compound, space group, system, method, remark, result, expt.
TlZnF3, Pm-3m, -, r2SCAN meta-GGA, -, lowest ω_opt(Γ) (< 0 if imaginary) 80.40 cm⁻¹; orientation-averaged phonon thermal conductivity at 300 K 2.119 W m-1 K-1; directionally averaged lattice thermal conductivity at 300 K without isotope scattering 2.127 W m-1 K-1, -
germanium, Cmcm, -, r2SCAN meta-GGA, without LO-TO splitting, ω_max(Γ) 309 cm⁻¹, "Ge (diamond cubic, Fd-3m): highest zone-centre phonon 300.5 cm⁻¹ (300 K, micro-Raman spectroscopy)"
Y3SbS2, Immm, -, GGA-PBEsol, -, volume per atom 23.1 A^3/atom, -
Mg4TeO7, R3, -, r2SCAN meta-GGA, doubtful, hole effective mass (harmonic mean over directions) 2.674 m_e, -
HgCd3Te4, Pmm2, -, GGA-PBEsol, -, volume per atom 34.2 A^3/atom, -
Y2ZnGeN4, I-4, -, DFT-LDA, -, volume per atom 13.9 A^3/atom, -
InAl2GaAsBi3, Pm, -, r2SCAN meta-GGA, -, average Bi-site bond length (4 nearest neighbors) 2.770 Å, -
MgCd3Zn2Se6, P3m1, +2.4% equibiaxial strain in (11-20), HSE06 hybrid DFT, without LO-TO splitting, ω_max(Γ) 297 cm⁻¹, -
ordered Sc0.25Al0.75N, R3m, -, r2SCAN+D3(BJ)-ATM, -, lowest ω_opt(Γ) (< 0 if imaginary) 95.97 cm⁻¹; average ε∞ 4.911; directionally averaged long-wavelength refractive index 2.216; signed birefringence (nε − nω) -0.055, -
MgCdZnSe3, R3m, -, r2SCAN+rVV10, -, electron effective mass 0.15 m_e, -
SrMn2H6, P6/mmm, -, r2SCAN+SOC, -, DOS near EF (about ±0.2 eV) 0.202 states/eV per atom; maximum atom-resolved spin moment 3.585 μ_B; largest orbital moment magnitude on any atom 0.012 μ_B, -
Sc3As2S, P-3m1, +1.2% equibiaxial strain in (0001), PET-OMAD-S (machine-learned potential), without LO-TO splitting, ω_max(Γ) 303 cm⁻¹, -
Li2MgTiSe4, I-4, -, GGA-PBEsol, -, K0 33 GPa, -
gallium vanadate, Cmcm, -, WC, -, theoretical bandgap 3.04 eV, -
NaLaHfSnO6, R3, -, r2SCAN meta-GGA, -, electron effective mass 0.82 m_e, -
ordered Hf0.5Zr0.5Se1.5Te0.5, P3m1, +2% equibiaxial strain in (0001), rVV10, -, lowest ω_opt(Γ) (< 0 if imaginary) 22.67 cm⁻¹, -
TaAu, Cmme, P = 20 GPa, HSE06 hybrid DFT, -, theoretical bandgap 0.00 eV, -
ZrTa2TiB4, Pmm2, -, GGA-PBEsol, -, "DOS near EF (about ±0.2 eV) 0.380 states/eV per atom; G_Hill 192.4 GPa; Young's modulus (Voigt–Reuss–Hill average) 457.7 GPa; Poisson's ratio (Hill) 0.190; speed of sound (longitudinal, polycrystalline) 7.128 km/s; speed of sound (shear waves, polycrystal) 4.412 km/s", -
ordered Mo0.5W0.5Co3, Cmmm, -, PBEsol+SOC, -, net spin moment 0.40 μ_B/atom, -
Nb2Pt, I4/mcm, -0.8% equibiaxial strain in (001), HISS+SOC, -, DOS near EF (about ±0.2 eV) 0.552 states/eV per atom; strain energy Es 3.678 meV per atom; mean in-plane stress σ∥ (positive = tensile) -4.261 GPa, -
AgBiOSe, P4/nmm, -, DFT-LDA, -, K0 89 GPa, -
ruthenium monoboride, P-6m2, -2% equibiaxial strain in (10-10), SG4, -, DOS near EF (about ±0.2 eV) 0.288 states/eV per atom; average vF 6.520 10⁵ m/s; strain energy Es 19.08 meV per atom; mean in-plane stress σ∥ (positive = tensile) -15.57 GPa, -
ordered MgIn1.5Ga0.5O4, R-3m, -2.4% equibiaxial strain in (11-20), r2SCAN meta-GGA, -, strain perpendicular to the (11-20) plane 2.116 %, -
Y4AsBiSb2, Cmmm, -, r2SCAN+SOC, -, volume per atom 28.9 A^3/atom, -
CsCl-type IrGa, -, -, GGA-PBEsol, -, G_Hill 54.93 GPa; Young's modulus (Voigt–Reuss–Hill average) 153.3 GPa; stiffness matrix element C11 291.3 GPa; stiffness matrix element C12 222.2 GPa; stiffness matrix element C44 74.91 GPa; Poisson's ratio (Hill) 0.396, -
Ti3GeO8, Pmmm, -, r2SCAN meta-GGA, -, volume per atom 10.2 A^3/atom, -
InMnVBr6, P312, -, r2SCAN meta-GGA, -, volume per atom 28.9 A^3/atom, -
Ag2ZnPbS4, I-4, -, GGA-PBEsol, -, "stiffness matrix element C44 23.30 GPa; Poisson's ratio (Hill) 0.378; speed of sound (longitudinal, polycrystalline) 3.912 km/s; speed of sound (shear waves, polycrystal) 1.731 km/s; Debye temperature from elastic wave velocities 204.6 K", -
Pt2AuZn3, P4/mmm, -, DFT-LDA, -, volume per atom 14.1 A^3/atom, -
Ni2CuIn, P4/mmm, -, HSE12s, -, volume per atom 13.0 A^3/atom, -
TaNi5, F-43m, -2.4% [111] uniaxial strain, EAM (force field), without LO-TO splitting, ω_max(Γ) 472 cm⁻¹, -
HfTeS4, C2/m, -, HSE06+D3, -, theoretical bandgap 1.55 eV, -